Simulation summary

PtTaS4 [P2/m] by PBE+D3(BJ) -> V/N 19 Å³/atom
Sn3TiS8 [R-3m] by MACE-MPA-0 (machine-learned potential) -> bulk modulus B0 48 GPa
ReHfBa2O6 [P4/mmm] by LDA -> V/N 13 Å³/atom
10H-ZnS, P = 4.5 GPa by r2SCAN+D3(BJ)-ATM -> V/N 18 Å³/atom; vs expt.: ZnS (10-layer polytype, P63mc) at ambient pressure: volume = 19.76 Å³/atom (diffraction)
BaSrZrTiO6 [F-43m], +2% biaxial strain in the (001) plane by MACE-MPA-0 (machine-learned potential) -> ΔE vs. the undeformed cell 10.25 meV atom⁻¹, avg. in-plane stress (+ = tension) 5.700 GPa
TaAsBr [P-3m1], in the TaPBr lattice by PBE+D3(BJ) -> mean density of states in a window of roughly ±0.4 eV centred on EF 0.446 states/eV per atom
Hf4ZrS2Se8 [P-3m1], at 6 GPa by PBE+D3(BJ) -> V/N 21 Å³/atom
ZrSiC2 [R3m], +4.5% (0001) biaxial strain, out-of-plane dimension fixed by GGA-PBE -> lowest ω_opt(Γ) (< 0 if imaginary) 153.2 1/cm
In7NP3As3 [Imm2], +1.5% (001) biaxial strain by SevenNet-l3i5+D3(BJ) (machine-learned potential) -> V/N 25 Å³/atom
Ti2BaKO6 [P4/mmm], +1.6% (001) biaxial strain by SevenNet-0 (machine-learned potential) -> ΔE vs. the undeformed cell 5.070 meV atom⁻¹, avg. in-plane stress (+ = tension) 3.929 GPa
TiZrSr2O6 [Amm2] by MACE-MPA-0 (machine-learned potential) -> lowest ω_opt(Γ) (< 0 if imaginary) 62.37 1/cm
Ti2WNbO8 [Imm2], uniaxially strained by +2% along [010] by revPBE -> mean density of states in a window of roughly ±0.4 eV centred on EF 0.577 states/eV per atom